Simulation summary

| formula | space group | case | experiment | functional | V/N [Å³/atom] |
|---|---|---|---|---|---|
| Ti5WCo4 | P4/mmm | at 10 GPa | - | PBEsol | 12.6 |
| In5As3S3 | Pmm2 | - | - | PET-OMAD-S (machine-learned potential) | 28.3 |
| SiGe | P-6m2 | - | - | PET-OMat-S (machine-learned potential) | 22.0 |
| intermetallic AuNiSn | P-62m | - | - | PBEsol | 16.5 |
| strontium barium oxide Sr4BaO5 | I4/m | - | - | MACE-MPA-0 (machine-learned potential) | 18.4 |
| khatyrkite (Al2Cu) | - | -1.5% [100] uniaxial strain | unstrained Al2Cu (I4/mcm): volume 14.96 Å³/atom (diffraction) | LDA | 13.9 |
| intermetallic CrPt9Ag2 | P4/mmm | opposite spins on successive (100) layers | - | r2SCAN | 15.4 |
| CaAs | P63/mmc | started as wurtzite | CaAs (P-62m): volume 26.39 Å³/atom (diffraction) | PBEsol | 32.2 |
| gamma-Si3N4 | Fd-3m | +3% biaxial strain in the (111) plane | unstrained Si3N4 (P63/m): volume 10.42 Å³/atom (diffraction) | PBEsol | 8.7 |
| HgPb3Se2Te2 | Cmmm | (010)-plane biaxial strain: -2.4% | - | r2SCAN | 29.8 |
| ScInGaAlO6 | R3 | - | - | MS1 | 10.5 |
| hexagonal close-packed magnesium | - | - | volume 23.24 Å³/atom (diffraction) | EAM (force field) | 22.8 |